Calculated properties

r²SCAN predicts that NaTaF6 (Fm-3m) (+3% biaxial strain in the (111) plane) has an average volume per atom of 18.3 Å³ per atom.
r²SCAN+D3(BJ) gives C₁₀H₁₀Br₄N₂Zn (P2₁/c) an average volume per atom of 13.5 Å³ per atom.
r²SCAN predicts that tin(II) selenide (I4/m) (-0.8% (001) biaxial strain) has an average volume per atom of 33.7 Å³ per atom. In experiments on unstrained SnSe (Fm-3m), the volume is 27.27 Å³/atom (diffraction).
GGA-PBEsol predicts that SrTl₂P₂ (P6₃/mmc) has an average volume per atom of 27.1 Å³ per atom.
GGA-PBEsol gives Fe3CoMnNi (P4mm) (+1.6% biaxial strain in the (001) plane) an average volume per atom of 11.1 Å³ per atom.
GGA-PBEsol gives FeCoPt₅ (R3m) an average volume per atom of 14.1 Å³ per atom.
MACE-MPA-0 (machine-learned potential) gives PtGeS (Pca2₁) an average volume per atom of 17.5 Å³ per atom.
r²SCAN predicts that zinc orthogermanate (I4̄2d) (at 2.5 GPa) has an average volume per atom of 11.9 Å³ per atom. Experimentally, Zn2GeO4 (R-3) at ambient pressure has a volume of 13.41 Å³/atom (diffraction).
GGA-PBEsol predicts that YRu₃Si₂ (P6/mmm) (-2% (101̄0) biaxial strain) has an average volume per atom of 15.4 Å³ per atom.
SevenNet-l3i5 (machine-learned potential) predicts that Hf₂Co₃Ni₄ (C2/m) (-1.6% (010) biaxial strain) has an average volume per atom of 12.6 Å³ per atom.
SevenNet-0 (machine-learned potential) predicts that copper aluminium diselenide (Pmn2₁) has an average volume per atom of 22.4 Å³ per atom. Experiment gives CuAlSe2 (I-42d) a volume of 21.54 Å³/atom (diffraction).
GGA-PBEsol predicts that Mo2IrAg2Pt3 (Pmm2) (-3% uniaxial strain along [001]) has an average volume per atom of 15.0 Å³ per atom.
HSE gives Ta3W3Mo2 (Immm) (-2.4% uniaxial strain along [001]) an average volume per atom of 16.3 Å³ per atom.
HSE predicts that Mg₂Pt₄B (Cmmm) (at 6 GPa) has an average volume per atom of 14.4 Å³ per atom.
r²SCAN predicts that PbCdF₄ (P4/mmm) (at 5 GPa) has an average volume per atom of 14.4 Å³ per atom.
PET-OMat-S (machine-learned potential) predicts that Sc8Ru2ZnHg (I4/mmm) has an average volume per atom of 20.9 Å³ per atom.
MACE-MPA-0 (machine-learned potential) gives PtIr3Al4 (Im-3m) an average volume per atom of 13.9 Å³ per atom.
GGA-PBEsol predicts that HfPd₅ (Cmmm) has an average volume per atom of 15.2 Å³ per atom.
GGA-PBEsol gives SiGe₇ (P4̄m2) (+3% uniaxial deformation along [001]) an average volume per atom of 22.9 Å³ per atom.
r²SCAN gives Hf3Fe2Ni (I4/mmm) (I4/mmm order with 67% unlike pairs) an average volume per atom of 15.4 Å³ per atom.
GGA-PBEsol predicts that Pd₂Au₂Sn (P3m1) has an average volume per atom of 18.4 Å³ per atom.
r²SCAN+D3(BJ) gives NbNO2F6 (C2/m) (at 1 GPa) an average volume per atom of 12.6 Å³ per atom.
PET-MAD-S 1.6 (machine-learned potential) predicts that CsPo (P6₃/mmc) has an average volume per atom of 56.0 Å³ per atom.
GGA-PBEsol gives MoV₂C (Cmcm) an average volume per atom of 11.1 Å³ per atom.